{"formula": "FeGdO3 perovskite", "xc": "HSE06+D3", "static dielectric constant κ": 25.0}
{"formula": "rhombohedral Bi2Se3", "sg": "R-3m", "xc": "HSE06+D3, Reuss's bound, as under hydrostatic pressure", "bulk modulus B_0 [GPa]": 44, "experiment": "bulk modulus 53 GPa (rhombohedral tetradymite, 300 K, high-pressure powder XRD)"}
{"formula": "Tl4PbTe3", "sg": "I4/mcm", "xc": "PBE0", "volume per atom [Å³/atom]": 33.4, "experiment": "volume 31.96 Å³/atom (diffraction)"}
{"formula": "hexagonal Mn5Si3", "sg": "P63/mcm", "xc": "optB88-vdW", "heat of formation [eV per atom]": -0.27, "experiment": "formation enthalpy -200.9 kJ/mol (298 K)"}
{"formula": "CsCl-type CsI", "sg": "Pm-3m, no. 221", "xc": "r2SCAN0", "calculated smallest direct band-gap energy E_g,dir [eV]": 5.97, "experiment": "band gap 6.1 eV (CsCl type, mostly low-temperature values)"}
{"formula": "tetradymite-type Sb2Te2Se", "sg": "R-3m", "xc": "DFT (PBE)", "calculated smallest direct band-gap energy E_g,dir [eV]": 0.25, "experiment": "band gap 0.34 eV (296 K, optical transmission)"}
{"formula": "CoPS3", "sg": "C2/m", "xc": "rVV10", "lattice parameter along the a axis [Å]": 5.831, "b-axis lattice constant [Å]": 10.096, "c [Å]": 6.466, "beta [°]": 107.83, "experiment": "a = 5.901 Å (on the paper's own axes)"}
{"formula": "Si3U", "sg": "Pm-3m, no. 221", "xc": "vdW-DF3-opt2", "volume per atom [Å³/atom]": 16.2, "experiment": "volume 16.44 Å³/atom (diffraction)"}
{"formula": "alpha-Sn", "sg": "Fd-3m, no. 227", "xc": "PET-MAD, Reuss's bound at 300 K, on a structure that the potential relaxed and DFT didn't", "bulk modulus B_0 [GPa]": 38, "experiment": "bulk modulus 42.6 GPa (α (diamond cubic))"}
{"formula": "Au2Ti", "sg": "I4/mmm, no. 139", "xc": "rVV10", "lattice parameter along the a axis [Å]": 3.485, "c [Å]": 8.719, "experiment": "a = 3.419 Å"}
{"formula": "Na2In2SiS6", "sg": "Cc", "case": "on the r2SCAN structure", "xc": "DD-RSH-CAM with spin-orbit coupling", "calculated energy band gap [eV]": 4.45, "experiment": "band gap 3.27 eV (monoclinic)"}
{"formula": "BaLa2In2Se7", "sg": "Pbam", "xc": "PBE0", "lattice parameter along the a axis [Å]": 12.215, "b-axis lattice constant [Å]": 13.033, "c [Å]": 4.208}
{"formula": "KCN", "sg": "Pmmn", "xc": "HSE06+D3", "bulk modulus B_0 [GPa]": 19, "experiment": "KCN (NaCl type, Fm-3m): bulk modulus 14.3 GPa"}
{"formula": "B20 CoSi", "xc": "hybrid DFT (HSE06)", "net spin moment [μB per atom]": 0.50}
{"formula": "AgAuTe4", "sg": "P2/c", "xc": "HSE06, corrected for spin-orbit coupling", "calculated energy band gap [eV]": 0.22, "experiment": "band gap 0 eV (metallic, no gap)"}
{"formula": "spinel CoCr2O4", "sg": "Fd-3m, no. 227", "xc": "DFT (PBE)", "net spin moment [μB per atom]": 0.00, "experiment": "saturation moment per atom 0.0257 μB (spinel, 0 K)"}